DFT results

At the GGA-PBEsol level, alpha-PbO2-type SnO2 in Pbcn (uniaxially strained by -1.5% along [100]) shows a volume of 11.9 Å3/atom. As measured, unstrained SnO2 (P42/mnm) has a volume of 11.91 Å³/atom (diffraction). At the r²SCAN level, C2Si3O10 in C2 shows a conduction-band effective mass of 0.65 m_0. At the LDA level, ZrTi2VSi4 in Pmmm (at 12 GPa) shows a volume of 13.3 Å3/atom. At the LDA level, wurtzite SiC shows a bulk modulus B of 231 GPa. In experiments on SiC (β (cubic), F-43m), the bulk modulus is 224 GPa. According to PET-OMat-S (machine-learned potential), Ni2CoFe2 in I4mm has a lowest Γ-point phonon frequency excluding acoustic modes (imaginary reported as negative) of 157.9 1/cm. According to GGA-PBE, ZrAl2SrO6 in P-3m1 has a formation energy per atom of -2.93 eV per atom. According to r2SCAN+rVV10, paraguanajuatite (Bi2Se3) has a volume of 29.1 Å3/atom. Measurements on it find a volume of 28.38 Å³/atom (diffraction). According to GGA-PBE, NiCu2Hg in P4/mmm has a D(E) averaged from about 0.2 eV below to about 0.2 eV above E_F of 0.321 states/eV per atom and a mean Fermi velocity ⟨v_F⟩ of 5.159 10⁵ m/s. According to GFN1-xTB (tight binding), ordered Si0.5Sn0.5 in Pm-3m has a volume of 17.2 Å3/atom. According to r²SCAN, Nb2ZrC3 in P-3m1 has a D(E) averaged from about 0.2 eV below to about 0.2 eV above E_F of 0.283 states/eV per atom. According to MS2, Al3Ga3As2Sb4 in Cm has a hole conductivity effective mass (directional harmonic mean) of 0.183 m_0. At the GGA-PBE level, a sheet of GaSe shows a conduction band minimum below the vacuum level of 4.00 eV. At the GGA-PBEsol level, ZnSO4 in F-43m (pressure: 1.5 GPa) shows a theoretical minimum direct energy gap of 4.701 eV. According to GGA-PBEsol, Sr4BiSb in Cmcm has a mass density of 5.086 g cm⁻³, a mean nearest-neighbour distance of 3.367 angstrom, a length of lattice vector a of 7.084 angstrom, a unit cell dimension b of 17.76 angstrom and a c of 7.071 angstrom. At the PBE+U level, Li4Mn3CoO8 in P2 shows a formation energy per atom of -2.04 eV per atom. According to GGA-PBE, ordered Cd0.5Hg0.5Te in P3m1 (pressure: 1.5 GPa) (remark: doubtful: the gap is so narrow that the bands may be crossed or inverted) has a theoretical band gap of 0.04 eV.